C17H12BrF5N2 (P1): calculated and measured properties

Volume: calculated: r2SCAN+rVV10 10.34 Å³/atom | experiment: 11.10 Å³/atom (293 K, diffraction)